DFT results

[DFT-PBEsol] NiAs-type CrTe in P63/mmc, spins alternating (0001) planes: cell volume per atom = 20.9 Å³/atom [lab value: CrTe (P63/mmc): volume 21.31 Å³/atom (diffraction)]
[rigid-ion Morse (force field)] rhombohedral gadolinium aluminum oxide (GdAlO3) in R-3c, +2% uniaxial strain along [1-100] (remark: doubtful: the cells may differ in a second way, such as a distortion that only some of them made, so their differences needn't come from the stated change): cell volume per atom = 10.8 Å³/atom [lab value: unstrained GdAlO3 (Pnma): volume 10.38 Å³/atom (295 K, diffraction)]
[TPSS] indium antimonide (InSb): cell volume per atom = 35.9 Å³/atom [lab value: volume 33.85 Å³/atom (diffraction)]
[DFT-PBE] monoclinic GeSi2 in Cm, +1.5% uniaxial strain along [001]: electron effective mass = 0.29 mₑ
[DFT (r2SCAN)] HfZrO4 in Pc: electron effective mass = 1.46 mₑ
[HSE03] orthorhombic ordered SnS0.5Se0.5 in Amm2 (remark: doubtful: the k-points may have missed a band edge, or a crossing of bands): calculated E_g (direct) = 0.905 eV
[DFT (LDA)] ZnGeBr6, two-dimensional (2D) nanosheet, on the lattice of CdGeBr6: electron affinity (EA) = 5.63 eV
[DFT-PBE] monoclinic ZrMo2O8 in C2/c, -2% uniaxial strain along [100]: cell volume per atom = 13.5 Å³/atom [lab value: unstrained ZrMo2O8 (C2/c): volume 13.00 Å³/atom (diffraction)]
[PET-OMat-S (machine-learned potential)] tetragonal TiH2, +1% biaxial strain in the (110) plane, other dimensions held: lowest zone-center optical phonon frequency (negative if imaginary) = 1020 1/cm
[SevenNet-0 (machine-learned potential)] trigonal InBNP in P3m1: cell volume per atom = 14.0 Å³/atom
[PET-OMat-S (machine-learned potential)] AuCu3-type ScIn3 in Pm-3m, -0.5% biaxial strain in the (111) plane: cell volume per atom = 23.4 Å³/atom [lab value: unstrained ScIn3 (Pm-3m): volume 22.18 Å³/atom (diffraction)]
[DFT-PBE] tetragonal Cr-W-Cu-Ga compound CrWCuGa in P4mm, at 12 GPa: total magnetic moment per atom = 0.00 Bohr magnetons per atom